Computed values

formula	space group	system	functional	remark	highest phonon wavenumber at q = 0 (without LO–TO splitting) [cm^-1]	expt.
InAl2NAs2	#8	P = 12 GPa	PBEsol	without LO-TO splitting	704	-
spinel CdIn2O4	-	+0.5% uniaxial strain parallel to [001]	HSE06	without LO-TO splitting	610	-
NbAl	#227	-	LDA	without LO-TO splitting	315	-
ZnTe	#216	-	PBEsol+U	without LO-TO splitting	182	highest zone-centre phonon 177 cm⁻¹ (zinc blende, single crystal, 300 K, off-resonance Raman)
LiAgAl2Se4	#121	+1.8% shear, axes [110] and [001]	PBEsol	without LO-TO splitting	406	-
GaAl4AsSb4	#160	-	PBEsol	without LO-TO splitting	351	-
InGa3P2As2	#6	with the lattice vectors of InGa3P2Sb2	r2SCAN	without LO-TO splitting	299	-
Zn3Cd2In2S8	#22	-	r2SCAN	without LO-TO splitting	333	-
CsC	P-62m	-	r2SCAN	without LO-TO splitting	1874	-
LaYCN2O2	#156	-	PBEsol	without LO-TO splitting	2113	-
Sr3Sn2O7	Cmmm	-	rigid-ion Morse (force field)	without LO-TO splitting	813	-
CuBTeSe	#9	-	r2SCAN	without LO-TO splitting	548	-
LaFe2C2	I4/mmm	-	MACE-MPA-0 (machine-learned potential)	without LO-TO splitting	555	-
ZrTiSi2O8	Immm	-	PBEsol	without LO-TO splitting	859	-
D022-Mn3Ga	-	+1% uniaxial strain parallel to [001]	PBEsol	without LO-TO splitting	274	-
Sc3In2GaN6	#10	-	PBEsol	without LO-TO splitting	616	-
Ba3Sr3P3ICl2	#8	(001) in-plane biaxial strain of -1.2%	r2SCAN	without LO-TO splitting	254	-
rhombohedral double perovskite Ba2BiSbO6	-	(0001) in-plane biaxial strain of +1%	r2SCAN	without LO-TO splitting	671	-
Y5GaN6	#10	-	PBEsol	without LO-TO splitting	591	-
NaRhTe2	#166	-	LDA	without LO-TO splitting	212	-
Sn2CGe	#186	-3.6% equibiaxial strain in (10-10), other strain components zero	PBEsol	without LO-TO splitting	583	-
wurtzite InSb	#186	-	r2SCAN	without LO-TO splitting	175	InSb (zinc blende, F-43m): highest zone-centre phonon 180 cm⁻¹ (Raman spectroscopy)
AgCd2AlSe4	#121	-	LDA	without LO-TO splitting	349	-
TeO2	Fdd2	+3% biaxial strain in the (001) plane, other dimensions held	r2SCAN	without LO-TO splitting	758	TeO2 (P41212): highest zone-centre phonon 786 cm⁻¹ (at 85 K, by Raman scattering, on a single crystal)
RbMg4Sb3	P4/mmm	at 2 GPa	r2SCAN	without LO-TO splitting	290	-
LiHgBr3	#12	-	HSE06+D3(BJ)	without LO-TO splitting	293	-
Hf2TiSe3Te3	#156	P = 2 GPa	rVV10	without LO-TO splitting	259	-
GaAl3N3As	Cm	at 2 GPa	PBEsol	without LO-TO splitting	645	-
MgCu5	#65	with the lattice vectors of MgNi5	r2SCAN	without LO-TO splitting	365	-
Li2ScO6I	#148	P = 8 GPa	r2SCAN	without LO-TO splitting	819	-
TiAuAl	P-6m2	-	EAM (force field)	doubtful: it relaxed to a cell whose proportions differ from the given one's by over 8%; without LO-TO splitting	243	-
Mo2Al3	#43	-	PBEsol	without LO-TO splitting	457	-